{"compound": "WMoP2I2", "space_group": "P-6m2", "system": "at 6 GPa", "method": "PBE+D3(BJ)", "lattice constant a [Å]": 3.253, "lattice constant c [Å]": 11.96, "density [g/cm³]": 9.020, "mean distance to the nearest neighbour [Å]": 2.588, "shortest distance from Mo to its first shell of neighbours [Å]": 2.410, "longest distance from Mo to its first shell of neighbours [Å]": 2.410}
{"compound": "A15 Mo3Os", "space_group": "Pm-3n", "method": "PBE", "density of states within about 0.2 eV of the Fermi level [states/eV per atom]": 1.063}
{"compound": "high tridymite (SiO2)", "method": "revPBE+D3(BJ)", "electron effective mass [electron masses]": 3.76, "measured": "SiO2 (amorphous): electron mass 0.5 m_e (film, tunnelling effective mass, thermally grown thin oxide, Fowler-Nordheim tunnelling)"}
{"compound": "TaNbN2", "space_group": "Pmma", "system": "+0.5% uniaxial strain along [010]", "method": "vdW-DF", "density of states within about 0.2 eV of the Fermi level [states/eV per atom]": 0.181}
{"compound": "SrSnCrNbO6", "space_group": "F-43m", "method": "PBE", "remark": "not the ground state", "lattice constant a [Å]": 7.943, "density [g/cm³]": 5.927, "mean distance to the nearest neighbour [Å]": 2.147}
{"compound": "BiVS4", "space_group": "P2/m", "system": "+1.5% uniaxial strain along [010]", "method": "PBE+D3(BJ)", "volume [Å³ per atom]": 20}
{"compound": "LiRhCuBi", "space_group": "F-43m", "method": "PET-OMAD-S (machine-learned potential)", "formation energy [eV per atom]": -0.1}
{"compound": "Mg3Na2P2S", "space_group": "P4/mmm", "system": "-0.8% biaxial strain in the (001) plane", "method": "PBEsol", "density of states within about 0.2 eV of the Fermi level [states/eV per atom]": 0.190, "energy relative to the unstrained cell [meV/atom]": 1.094, "mean in-plane stress, positive in tension [GPa]": -1.022}
{"compound": "HfSn3S8", "space_group": "R-3m", "system": "-0.5% uniaxial strain along [1-100]", "method": "PBE", "mean transverse strain [%]": 0.115}
{"compound": "WMo2VS8", "space_group": "Imm2", "method": "GFN1-xTB (tight binding)", "remark": "doubtful: it relaxed to a cell whose proportions differ from the given one's by over 8%", "density of states within about 0.4 eV of the Fermi level [states/eV per atom]": 0.393}
{"compound": "wurtzite AlAs", "space_group": "P63mc", "method": "revPBE", "volume [Å³ per atom]": 24, "measured": "AlAs (F-43m): volume 22.67 Å³/atom (diffraction)"}
{"compound": "Nb2TiTaO8", "space_group": "Cm", "method": "PBEsol", "mean distance from the Ta site to its 6 nearest neighbours [Å]": 2.018}